crystal  space group  case  lab value  method  remark  theoretical band-gap energy [eV]
GaAlSbBi  P3m1  +1.5% biaxial strain in the (0001) plane  -  HSE06  -  0.00
Sb<sub>2</sub>Ge<sub>3</sub>O<sub>9</sub>  -  free-standing 2D crystal, +1.5% uniaxial strain in its plane, at right angles to a shortest lattice vector, other dimensions held  -  PBE0@PBE  -  6.32
orthorhombic CuGaSTe  I2<sub>1</sub>2<sub>1</sub>2<sub>1</sub>  -2.4% biaxial strain in the (010) plane  -  PBE  -  0.27
trigonal Ga<sub>2</sub>NBr  P3m1  -  -  LDA  doubtful: the gap is so narrow that the bands may be crossed or inverted  0.05
cubic Ba<sub>2</sub>PbTiO<sub>6</sub>  Fm-3m  -  -  HSE06  -  2.60
monoclinic SnPI  Cm  +2.25% shear strain between [010] and [001]  -  LDA  -  0.37
monoclinic MgZn<sub>3</sub>O<sub>4</sub>  Cm  -  MgZn3O4 (alloy, P63mc): band gap 3.83 eV (film, optical absorption)  HSE06@PBE  -  3.12
CO2  P3221  -  -  PBEsol  -  6.08
TiZr2  P63/mmc  -  -  r2SCAN  -  0.00
cubic MoCoBa$_{2}$O$_{6}$  No. 225  at p = 10 GPa  -  vdW-DF2  -  0.00
hexagonal BaAu<sub>2</sub>  P6/mmm  -  -  PBE+D3  -  0.00
Al5P4As  I-4  -  -  PBEsol  -  1.41
tetragonal CaCo<sub>2</sub>PAs  I4mm  -  -  PBEsol  -  0.00
Nb2CrN3  Immm  -  -  LDA  -  0.00
indium sesquiselenide  -  free-standing 2D crystal  -  PBE  -  0.49
cubic Pt<sub>2</sub>AlO<sub>4</sub>  Fd-3m  -  -  LDA  -  0.00
cubic lithium bromide  F-43m  -  LiBr (NaCl structure, Fm-3m): band gap 7.6 eV  PBE  -  5.00
monoclinic Cd<sub>4</sub>STe<sub>3</sub>  Pm  -  -  PBEsol  -  0.00
AlGaP2Se8  C2  -  -  PBE  -  0.94
rhombohedral MgZnO<sub>2</sub>  R-3m  +2% uniaxial strain along [0001], other dimensions held  Mg0.5Zn0.5O (alloy): band gap 4.5 eV (film)  PBEsol+D3  -  2.27
2H delafossite copper(I) gallium oxide  -  -1.5% biaxial strain in the (0001) plane  unstrained CuGaO2 (phase not stated): optical gap 3.6 eV (direct absorption edge, at F and L points)  HSE06+D3(BJ)  -  2.30
TiSi6C7  R3m  -1.5% uniaxial strain along [0001]  -  vdW-DF-C09  -  0.96
hcp Re  P63/mmc  -  band gap 0 eV (a metal, no gap)  rSCAN  -  0.00
AgCuAl2S4  I-4  on the lattice of AgCuGa2S4  -  PBE+SOC  -  1.45